Computed values

Crystal & Space group & System & Method & Minimum direct G0W0 band gap (HSE06 starting point) [eV] & Minimum direct gap minus fundamental gap (G0W0 on HSE06) [eV] & experimental value \\
\hline
Sc2Ge2TeF13 & P21/c & - & G0W0 from HSE06 & 3.03 & 0.31 & - \\
TeO3 (tellurium trioxide) & Fd-3m & - & G0W0 from HSE06 & 3.87 & 0.37 & - \\
PbMgCd4O2(OH)6F4 & Pm & start: HSE06 & G0W0 from HSE06 & 3.68 & 0.02 & - \\
Ruddlesden-Popper Ba2ZrO4 & - & - & G0W0 from HSE06 & 5.79 & 0.20 & - \\
MgPdW2O8 & P42/mmc & start: HSE06 & G0W0 from HSE06 & 5.43 & 0.02 & - \\
TlCd5O(OH)6F5 & Pm & start: HSE06 & G0W0 from HSE06 & 3.65 & 0.01 & - \\
Be2SnSiAs4 & I-4 & - & G0W0 from HSE06 & 2.05 & 0.39 & - \\
ScRhW3O12 & R-3 & start: HSE06 & G0W0 from HSE06 & 4.76 & 0.00 & - \\
pyrochlore bismuth zirconate & - & - & G0W0 from HSE06 & 4.52 & 0.01 & Bi2Zr2O7 (defect fluorite, Fm-3m): band gap 2.27 eV (powder, UV-Vis-NIR diffuse reflectance) \\
Na2CdOF2 & I4/mmm & - & G0W0 from HSE06 & 5.32 & 2.11 & - \\
K3InAs2 & Ibam & start: HSE06 & G0W0 from HSE06 & 1.71 & 0.00 & - \\
Sc4Ge4NO2F27 & P1 & start: HSE06 & G0W0 from HSE06 & 5.25 & 0.00 & - \\
K2TlBi2F10 & P21/c & - & G0W0 from HSE06 & 5.08 & 0.12 & - \\
Mg2GaSbN4 & Pmn21 & - & G0W0 from HSE06 & 3.34 & 0.00 & - \\
HgZnF4 & C2/c & - & G0W0 from HSE06 & 5.95 & 0.27 & - \\
CdTe (cadmium telluride) & Im-3 & start: HSE06 & G0W0 from HSE06 & 2.67 & 0.01 & CdTe (F-43m): band gap 1.44 eV \\
CsLiGe2 & Fd-3m & start: HSE06 & G0W0 from HSE06 & 1.49 & 0.00 & - \\
CsGa3Te8Cl12 & P1 & start: HSE06 & G0W0 from HSE06 & 2.37 & 0.00 & - \\
NaAgF2 & P3m1 & - & G0W0 from HSE06 & 5.82 & 0.74 & - \\
Cd4ZnS5 & R3m & - & G0W0 from HSE06 & 2.70 & 0.00 & - \\
Na11BiSn4O16 & P2 & start: HSE06 & G0W0 from HSE06 & 3.50 & 0.09 & - \\
CsBaSi2NH6F22 & P1 & start: HSE06 & G0W0 from HSE06 & 11.33 & 0.00 & - \\
CdI2Cl3 & P-1 & - & G0W0 from HSE06 & 3.25 & 0.00 & - \\
Si3As2 & P63/mmc & start: HSE06 & G0W0 from HSE06 & 2.12 & 0.00 & - \\